crystal, symmetry, system, theory, remark, result, experiment
SrTa2O6, C2/m, +1% biaxial strain in the (100) plane, r2SCAN, -, ΔE vs. the undeformed cell 1.604 meV/atom; mean in-plane normal stress in the tension-positive convention 1.983 GPa, -
LiLuTe2, "R-3m, #166", -, TASK, -, hole effective mass mh* harmonically averaged over directions 0.403 mₑ, -
Ag2AuSb4, "C2/m, #12", keeping the Ag2AuIn4 lattice, r2SCAN, -, density of states within about 0.2 eV of the Fermi energy 0.447 states/eV per atom, -
Ga5Sb2AsTe3, "Pmm2, #25", -, PET-OMAD-S (machine-learned potential), -, lowest zone-centre optic mode frequency (negative when imaginary) 30.84 1/cm, -
D03 Cu3Al, -, (110) plane strained biaxially by +1.5%, SevenNet-0 (machine-learned potential), -, cell volume per atom 13 A^3/atom, -
Ni3Nb2S8, "P-3m1, #164", -, r²SCAN+D3(BJ), not the ground state, ΔHf -0.8 eV atom⁻¹, -
TeAsCl, "P3m1, #156", -, HSE06+D3, -, cell volume per atom 27 A^3/atom, -
Rb3TaSe3Te, Cmc21, -, r2SCAN, -, ΔHf -1.3 eV atom⁻¹, -
VCrP, P-62m, -, MACE-MPA-0 (machine-learned potential), -, C44 125.7 GPa; ν (Hill average) 0.290; polycrystalline P-wave velocity 7.317 km s⁻¹; aggregate shear-wave velocity VS 3.981 km s⁻¹; Debye characteristic temperature from elastic data 581.5 K, -
VTaSiC3, "P3m1, #156", +0.5% strain applied along the [1-100] axis, HSE06, -, density of states within about 0.2 eV of the Fermi energy 0.314 states/eV per atom, -
Zr5Ni4Al, "P4/m, #83", +1.6% strain applied along the [110] axis, AM05, -, calculated band gap 0.0 eV, -
MgHg2Se3, "P-3m1, #164", -, SCAN+rVV10, -, cell volume per atom 22 A^3/atom, -
4H-Si, P63/mmc, -, PET-OMat-S (machine-learned potential), -, C44 58.02 GPa; ν (Hill average) 0.213; Vickers hardness (empirical model) 9.678 GPa; polycrystalline P-wave velocity 8.770 km s⁻¹; aggregate shear-wave velocity VS 5.298 km s⁻¹; Debye characteristic temperature from elastic data 637.9 K, "Si (Fd-3m): Poisson's ratio 0.28 (298 K), microindentation hardness 1150 kgf/mm², longitudinal speed of sound 8.43 km/s (approximate), Debye temperature 645 K (compiled low-temperature limit); Si (diamond, Fd-3m): transverse speed of sound 5845 m/s (298 K)"
SrPdAgAsSb, "P4/nmm, #129", -, PBEsol, without LO-TO splitting, highest phonon wavenumber at q = 0 (without LO–TO splitting) 191 1/cm, -
Mg5MnPt6, "Immm, #71", -, LDA, not the ground state, density of states within about 0.4 eV of the Fermi energy 0.276 states/eV per atom; spin polarization P close to the Fermi level -6.20 %; maximum site-projected spin moment 3.679 μ_B, -
Cs2KYBr6, "Fm-3m, #225", (001) plane strained biaxially by +3.6%, r2SCAN, -, ΔE vs. the undeformed cell 11.04 meV/atom; mean in-plane normal stress in the tension-positive convention 1.133 GPa, -